We ran HSE06 on orthorhombic HfNbO8Ti2 [Cmm2] and found that its maximum spin magnetic moment on a single atom is 0.289 μ_B.
We ran HSE06 on monoclinic NbO4V [P21] and found that its maximum spin magnetic moment on a single atom is 1.483 μ_B.
We ran LDA on orthorhombic CoMg2O5Zn2 [Imm2] and found that its maximum spin magnetic moment on a single atom is 2.483 μ_B.
We ran PW91 on the 1T-Li2MnO2(0001) surface (film thickness 5.2 Å) and found that its maximum spin magnetic moment on a single atom is 4.497 μ_B.
We ran WC on TiVO3 [R3c] (remark: not the ground state) and found that its maximum spin magnetic moment on a single atom is 1.804 μ_B.
We ran LDA on an ultrathin sheet of CdCl2-type nickel iodide (2-layer slab) (remark: not the ground state) and found that its maximum spin magnetic moment on a single atom is 1.162 μ_B.
We ran r2SCAN on Ga on the Be site in hexagonal BeNaSb [P63/mmc] (doped at 1 in 8, biaxially strained by -1.6% in the (0001) plane) and found that its maximum spin magnetic moment on a single atom is 0.142 μ_B.
When Mo on the Nb site in monoclinic BiNbO4 (bismuth niobate) [P2/c] (1-in-4 replacement) is calculated with PBE (remark: doubtful), the maximum spin magnetic moment on a single atom is 0.426 μ_B.
When CoAl2O4 [Fd-3m] is calculated with vdW-DF, the maximum spin magnetic moment on a single atom is 2.578 μ_B. In experiments on it, the ordered moment is 1.9 μB (spinel, for Co, collinear, along [001]).
When the neutral Sb vacancy in rhombohedral AsBGaSb [R3m] (28 atoms per supercell) is calculated with PBEsol, the maximum spin magnetic moment on a single atom is 0.041 μ_B.
When Cl on the O site in rutile titanium dioxide (1-in-16 replacement) is calculated with PBE+U, the maximum spin magnetic moment on a single atom is 0.384 μ_B.
When N substituting for O in corundum-type In2O3 [R-3c] (16.7% N) is calculated with r2SCAN (remark: doubtful), the maximum spin magnetic moment on a single atom is 0.578 μ_B.
We ran HSE06 on tetragonal PrSbTe [P4/nmm] and found that its maximum spin magnetic moment on a single atom is 1.907 μ_B.
We ran PBE on F on the O site in cubic MgO6ReSr2 [Fm-3m] (1-in-24 replacement) (remark: doubtful) and found that its maximum spin magnetic moment on a single atom is 0.603 μ_B.
When the trirutile cobalt tantalate(001) surface (film thickness 9.0 Å) is calculated with PBEsol, the maximum spin magnetic moment on a single atom is 2.526 μ_B.
We ran r2SCAN on As on the O site (site 5 of 6) in monoclinic NbO5Ta [P2/m] (5% As-doped) and found that its maximum spin magnetic moment on a single atom is 0.398 μ_B.
When Bi on the Mg site in magnesium metasilicate ilmenite (1-in-8 replacement) is calculated with PBEsol (remark: doubtful), the maximum spin magnetic moment on a single atom is 0.428 μ_B.
When rhombohedral CuCrS2 (copper chromium disulfide) [R3m] is calculated with r2SCAN, the maximum spin magnetic moment on a single atom is 2.759 μ_B. Experimentally, it has an ordered moment of 2.37 μB (for Cr, by neutron diffraction).
When trigonal MnCl3 (manganese(III) chloride) [P3212] is calculated with rVV10 (remark: not the ground state), the maximum spin magnetic moment on a single atom is 3.451 μ_B.
When Ti substituting for Ga (site 3 of 3) in GaAlAs2 [P3m1] (1 in 9) is calculated with LDA, the maximum spin magnetic moment on a single atom is 0.775 μ_B.
When vanadium on the Sn site (next to 6 Se) in a sheet of SSe3Sn2 (1-in-12 replacement) is calculated with PBEsol, the maximum spin magnetic moment on a single atom is 1.054 μ_B.
When LaErO3 [P3m1] is calculated with HSE06, the maximum spin magnetic moment on a single atom is 2.966 μ_B. Measurements on LaErO3 (Pnma) find an ordered moment of 6.78 μB (for Er, 1.5 K, neutron powder diffraction).
We ran r2SCAN on an ultrathin sheet of NiGa2S4 (nickel gallium sulfide) and found that its maximum spin magnetic moment on a single atom is 1.391 μ_B.
We ran LDA on an ultrathin sheet of monoclinic Br4CoNi [C2/m] (2-layer slab) and found that its maximum spin magnetic moment on a single atom is 2.264 μ_B.